Calculated properties

1. α-PbO2-type tin dioxide, biaxial ε_∥ = -3%, (100) plane: rigid-ion Morse (force field) atomic volume 11.5 Å^3/atom; vs expt.: unstrained SnO2 (P42/mnm): volume = 11.92 Å³/atom (diffraction)
2. CoCuAl in I4mm: revTPSS atomic volume 11.5 Å^3/atom
3. monoclinic Y4ZnPdAu2Al8 in Cm, no. 8, under uniaxial strain of +3% in the [001] direction: PET-OMat-S (machine-learned potential) atomic volume 19.7 Å^3/atom
4. rhombohedral Mg3Hg4Se2Te5 in R3m, no. 160, at 6 gigapascals: PBEsol atomic volume 28.5 Å^3/atom
5. Ta3W3Mo2 in Cmm2: r²SCAN atomic volume 16.5 Å^3/atom
6. monoclinic HfTaSi4C6 in Cm, no. 8: PBEsol atomic volume 11.7 Å^3/atom
7. orthorhombic C4H6N2Te2Si in Pmmn, no. 59, at 1 gigapascals: CHGNet 0.3.0+D3(BJ) (machine-learned potential) atomic volume 13.1 Å^3/atom
8. tetragonal Mg2Hg3Te5 in I-4m2, no. 119, biaxial ε_∥ = +0.8%, (001) plane: PBEsol atomic volume 34.3 Å^3/atom
9. monoclinic C12H14N2O2Se4 in P2_1/c, no. 14: rVV10 atomic volume 11.4 Å^3/atom
10. monoclinic AgCu2Al in Pm, no. 6: PET-OMAD-S (machine-learned potential) atomic volume 13.6 Å^3/atom
11. trigonal CoPt2Cu2 in P-3m1, no. 164, under uniaxial strain of +2.4% in the [0001] direction: PET-OMat-S (machine-learned potential) atomic volume 13.6 Å^3/atom
12. W2Mo in Cmcm, +0.8% biaxial strain in the (001) plane: PBEsol atomic volume 15.7 Å^3/atom
13. body-centered cubic niobium: optB88-vdW atomic volume 18.3 Å^3/atom; vs expt.: volume = 18.56 Å³/atom (diffraction)
14. Lu3PdNi2 in P4/mmm: r2SCAN+rVV10 atomic volume 18.1 Å^3/atom
15. rhombohedral SrNiCl6 in R-3, no. 148: LDA+U atomic volume 21.6 Å^3/atom
16. trigonal ScGe2BiTe5 in P3m1, no. 156, biaxial ε_∥ = -3%, (0001) plane: r2SCAN+rVV10 atomic volume 28.6 Å^3/atom
17. Si3CGe2 in P-4m2: r²SCAN atomic volume 17.1 Å^3/atom
18. orthorhombic CN6O in Pnma, no. 62, at 4 gigapascals: PET-MAD-S 1.6+D3(BJ) (machine-learned potential) atomic volume 10.9 Å^3/atom; vs expt.: CN6O (Pnma) at ambient pressure: volume = 13.58 Å³/atom (150 K, diffraction)
19. LaYTa2O8 in P2: CHGNet 0.3.0 (machine-learned potential) atomic volume 13.4 Å^3/atom
20. orthorhombic Ir2InB in Cmcm, no. 63, under uniaxial strain of -1% in the [010] direction: PET-OMat-S (machine-learned potential) atomic volume 14.0 Å^3/atom
21. Mg2Ge3ZnS6 in P2/m, at 9 GPa: CHGNet 0.3.0 (machine-learned potential) atomic volume 16.6 Å^3/atom
22. cubic Zr3TiS8 in P-43m, no. 215: PBEsol atomic volume 19.5 Å^3/atom
23. hexagonal Sc6CuTeSe in P-62m, no. 189: r²SCAN atomic volume 20.9 Å^3/atom
24. monoclinic C20H8S2 in P2_1/c, no. 14, at 4 gigapascals: r2SCAN+D3(BJ) atomic volume 8.9 Å^3/atom; vs expt.: C20H8S2 (P21/c) at ambient pressure: volume = 10.75 Å³/atom (173 K, diffraction)
25. monoclinic RhSnTe in P2_1/c, no. 14, biaxial ε_∥ = -3%, (010) plane: MACE-MPA-0 (machine-learned potential) atomic volume 22.2 Å^3/atom
26. rhombohedral Na2MgCdF6 in R3, no. 146: r²SCAN atomic volume 13.0 Å^3/atom
27. cubic Mn4Co8ZnIn3 in Pm-3m, no. 221, biaxial ε_∥ = +1%, (110) plane: PBEsol atomic volume 12.5 Å^3/atom
28. Mn2RuGa3 in P4/mmm: PBEsol (remark: doubtful: it relaxed to a cell whose proportions differ from the given one's by over 8%) atomic volume 12.8 Å^3/atom
29. NiB4 in R-3m, +0.8% biaxial strain in the (0001) plane: r²SCAN atomic volume 7.4 Å^3/atom
30. hexagonal Ga4SbAs3 in P6_3mc, no. 186: LDA atomic volume 23.6 Å^3/atom
31. YNiIn in P-62m, +2% biaxial strain in the (10-10) plane: r²SCAN atomic volume 20.4 Å^3/atom
32. tetragonal AgCu in P4/mmm, no. 123: BEEF-vdW atomic volume 15.5 Å^3/atom